DFT results

Crystal & Space group & System & Method & Result & expt. \\
\hline
SnSi2O6 & C2 & -0.75% biaxial strain in the (001) plane & DFT-PBEsol & lattice constant a 9.113 Å; lattice constant b 4.829 Å; lattice constant c 5.701 Å; density 3.586 g/cm³; mean distance to the nearest neighbour 1.669 Å; shortest distance from O to its first shell of neighbours 1.631 Å & - \\
Ga3AlO6 & Cm & -2% uniaxial strain along [001] & DFT-PBEsol & lattice constant a 12.28 Å; lattice constant b 3.005 Å; lattice constant c 5.659 Å; density 5.428 g/cm³; mean distance to the nearest neighbour 1.853 Å; shortest distance from Ga to its first shell of neighbours 1.823 Å & - \\
T2-MgAl$_{2}$C$_{2}$ & P-3m1, #164 & - & DFT-PBEsol & lattice constant a 3.375 Å; lattice constant c 5.772 Å; density 2.983 g/cm³; mean distance to the nearest neighbour 2.101 Å; shortest distance from C to its first shell of neighbours 2.003 Å; longest distance from C to its first shell of neighbours 2.199 Å & a = 3.377, c = 5.817 Å (298 K, diffraction) \\
VGeSi & F222, #22 & biaxially strained by +0.8% in the (010) plane & DFT-PBE & lattice constant a 4.722 Å; lattice constant b 8.237 Å; lattice constant c 8.614 Å; density 6.013 g/cm³; mean distance to the nearest neighbour 2.542 Å; shortest distance from Ge to its first shell of neighbours 2.534 Å & - \\
TiMoTe4 & P21/m & - & PBE+D3(BJ) & lattice constant a 6.351 Å; lattice constant b 3.531 Å; lattice constant c 13.45 Å; density 7.270 g/cm³; mean distance to the nearest neighbour 2.728 Å; β of the conventional cell 97.88 ° & - \\
CsCl-type cobalt monosilicide & - & biaxially strained by +3.6% in the (111) plane & DFT-PBE & lattice constant a 2.824 Å; density 6.434 g/cm³; mean distance to the nearest neighbour 2.338 Å; shortest distance from Si to its first shell of neighbours 2.338 Å; longest distance from Si to its first shell of neighbours 2.481 Å; strain normal to the (111) plane -3.054 % & unstrained CoSi (P213): density = 6.56 g/cm³ (300 K) \\
Nb$_{4}$AlC$_{3}$ & P6$_{3}$/mmc, #194 & P = 4 GPa & DFT-PBEsol & lattice constant a 3.104 Å; lattice constant c 23.96 Å; density 7.218 g/cm³; mean distance to the nearest neighbour 2.256 Å; shortest distance from Al to its first shell of neighbours 2.851 Å; longest distance from Al to its first shell of neighbours 3.104 Å & Nb4AlC3 (P63/mmc) at ambient pressure: a = 3.13, c = 24.12 Å, density = 6.97 g/cm³ (ceramic) \\
In$_{8}$Te$_{3}$Se$_{3}$S$_{2}$ & P3m1, #156 & +2.4% strain applied along the [1-100] axis & PBE+D3(BJ) & lattice constant a 4.179 Å; lattice constant c 33.46 Å; density 5.336 g/cm³; mean distance to the nearest neighbour 2.708 Å; shortest distance from S to its first shell of neighbours 2.594 Å; longest distance from S to its first shell of neighbours 2.618 Å & - \\
Li$_{2}$Zn$_{3}$Te$_{4}$ & P-43m, #215 & - & DFT-PBEsol & lattice constant a 6.161 Å; density 5.114 g/cm³; mean distance to the nearest neighbour 2.663 Å; shortest distance from Te to its first shell of neighbours 2.652 Å; longest distance from Te to its first shell of neighbours 2.684 Å & - \\
HfTiSi$_{2}$O$_{8}$ & I-4m2, #119 & biaxially strained by +2.4% in the (001) plane & DFT-PBE & lattice constant a 6.656 Å; lattice constant c 5.877 Å; density 5.236 g/cm³; mean distance to the nearest neighbour 1.725 Å; shortest distance from Hf to its first shell of neighbours 2.152 Å; longest distance from Hf to its first shell of neighbours 2.239 Å & - \\
Ba4SrCr5O14 & P-3m1 & - & PBE+U & lattice constant a 5.798 Å; lattice constant c 12.01 Å & - \\
MgTaNbO$_{6}$ & P4$_{2}$nm, #102 & - & DFT-PBEsol & lattice constant a 4.726 Å; lattice constant c 9.165 Å; density 6.395 g/cm³; mean distance to the nearest neighbour 1.988 Å & - \\
PbSi$_{5}$C$_{5}$Sn & P3m1, #156 & - & rev-vdW-DF2 & lattice constant a 3.120 Å; lattice constant c 19.46 Å; density 5.327 g/cm³; mean distance to the nearest neighbour 2.007 Å; shortest distance from Sn to its first shell of neighbours 2.251 Å; longest distance from Sn to its first shell of neighbours 2.251 Å & - \\
MoSSe & P-6m2 & +1.6% biaxial strain in the (0001) plane & PBE+D3(BJ) & lattice constant a 3.262 Å; lattice constant c 12.33 Å; density 6.052 g/cm³; mean distance to the nearest neighbour 2.475 Å; shortest distance from Se to its first shell of neighbours 2.524 Å; longest distance from Se to its first shell of neighbours 2.524 Å & - \\
FeAsS & P21/c & - & DFT-PBEsol & lattice constant a 5.663 Å; lattice constant b 5.592 Å; lattice constant c 5.684 Å; density 6.488 g/cm³; mean distance to the nearest neighbour 2.223 Å; β of the conventional cell 112.2 ° & a = 5.761, b = 5.684, c = 5.767 Å (single crystal, 298 K, single-crystal X-ray diffraction, on the paper's own axes), density = 6.162 g/cm³ (arsenopyrite, X-ray density) \\
MnSbO$_{3}$F & P2$_{1}$/c, #14 & - & PBE+U & lattice constant a 4.789 Å; lattice constant b 4.818 Å; lattice constant c 13.66 Å; β of the conventional cell 94.60 ° & - \\